First-principles data

SCAN+rVV10 run on RhTi₂ (space group I4/mmm), -1% biaxial strain parallel to (100) finished: density of states within about 0.2 eV of the Fermi level = 0.415 states/eV per atom, mean Fermi velocity = 4.369 10⁵ m/s, energy relative to the unstrained cell = 3.087 meV/atom, mean in-plane stress, positive in tension = -3.294 GPa
HSE run on Al₂Hg₂Sr (space group I4/mmm) finished: volume = 23.5 Å³/atom
SCAN run on BeSe (space group P4₂/mnm), uniaxially strained by +2% along [001] finished: volume = 18.1 Å³/atom
PET-OMat-S (machine-learned potential) run on Be2Cd2S3Se (space group P3m1) finished: lowest optical phonon at the zone centre (negative if imaginary) = 38.81 cm⁻¹, mean lattice thermal conductivity at 300 K = 3.352 W/(m K), lattice thermal conductivity across the c axis at 300 K = 3.307 W/(m K), lattice thermal conductivity along the c axis at 300 K = 3.442 W/(m K), mean lattice thermal conductivity at 300 K with a single isotope of each element = 3.401 W/(m K)
HSEsol run on GaTiSc₂ (space group P4/mmm) finished: lowest optical phonon at the zone centre (negative if imaginary) = 155.8 cm⁻¹
r²SCAN run on LiSrP (space group P-6m2), +1.2% biaxial strain in the (11-20) plane (remark: without LO-TO splitting) finished: highest zone-center phonon = 424 cm-1
Stillinger-Weber (force field) run on CdHgZn2Se4 (space group Cm), +2% uniaxial strain along [100] finished: lowest optical phonon at the zone centre (negative if imaginary) = 59.99 cm⁻¹
HSE run on CdZnTe2 (space group P3m1) finished: theoretical smallest direct gap = 1.658 eV
PET-MAD-S 1.6 (machine-learned potential) run on ordered CdS₀.₂Te₀.₈ (space group R3m) finished: formation energy = -0.60 eV/atom
HSE run on ordered Al₀.₂₅Ga₀.₇₅OF (space group P6̄m2) finished: volume = 11.4 Å³/atom
GGA-PBEsol run on Y2AuO2 (space group I4/mmm) finished: resistivity at 300 K = 19.8 μΩ cm
r²SCAN run on Ba4Pt2ZnCuSb4 (space group Imm2), -3% uniaxial strain along [001] finished: volume = 29.7 Å³/atom
PBEsol+DMFT run on MnGeO₃ ilmenite finished: largest lasting moment of a d shell in the paramagnet = 4.847 μB, largest instantaneous moment of a d shell = 4.862 μB
LDA+SOC run on VTa2 (space group P-3m1) finished: density of states within about 0.2 eV of the Fermi level = 1.548 states/eV per atom, mean Fermi velocity = 2.939 10⁵ m/s
rVV10 run on PtVTe₄ (space group P3̄m1) finished: density of states within about 0.2 eV of the Fermi level = 0.680 states/eV per atom, spin polarisation near the Fermi level = 65.83 %, shear modulus (Hill average) = 16.71 GPa, Young's modulus (Hill average) = 44.78 GPa, elastic constant C11 = 84.79 GPa, elastic constant C12 = 50.20 GPa
MACE-MPA-0 (machine-learned potential) run on MgEu₄Se₂Te₃ (space group R3m) finished: shear modulus (Hill average) = 20.90 GPa, Young's modulus (Hill average) = 53.68 GPa, elastic constant C11 = 62.55 GPa, elastic constant C12 = 30.30 GPa, elastic constant C13 = 29.13 GPa, elastic constant C33 = 71.27 GPa
SCAN+rVV10 run on Ni3Ga2Zn (space group P-3m1) finished: density of states within about 0.2 eV of the Fermi level = 0.480 states/eV per atom
HSE run on ordered Mg₀.₄Cd₀.₆S₀.₆Se₀.₄ (space group R3m) finished: theoretical band gap = 1.92 eV
GGA-PBEsol run on ordered ZrTa₀.₅Nb₀.₅O₄F (space group P2) finished: bulk modulus = 158 GPa
GGA-PBEsol run on AlVGe (space group P4/nmm) finished: elastic constant C33 = 308.4 GPa, elastic constant C44 = 49.87 GPa, Drude plasma energy (mean over directions) = 3.033 eV, Drude plasma energy (in the basal plane) = 3.408 eV, Drude plasma energy (along c) = 2.091 eV, resistivity times mean free path, ρλ (mean over directions) = 16.00 10⁻¹⁶ Ω m²
GGA-PBEsol run on KLaSrF6 (space group P3) finished: volume = 15.0 Å³/atom
r²SCAN run on Co₅Cr (space group P6̄2m) (remark: doubtful; without LO-TO splitting) finished: highest zone-center phonon = 288 cm-1
HSE run on Ni₂B (space group I4/mcm) finished: volume = 8.5 Å³/atom [experimental value: volume = 8.82 Å³/atom (diffraction)]
r²SCAN run on Ba₂H₃Br (space group P3̄m1), strained +4.5% in shear between [112̄0] and [11̄00] (remark: without LO-TO splitting) finished: highest zone-center phonon = 917 cm-1